How well do first-principles methods describe NaBi3V2O10 (P1)?

Volume
- experiment: 14.93 Å³/atom (diffraction)
- calculated, r2SCAN: 15.03 Å³/atom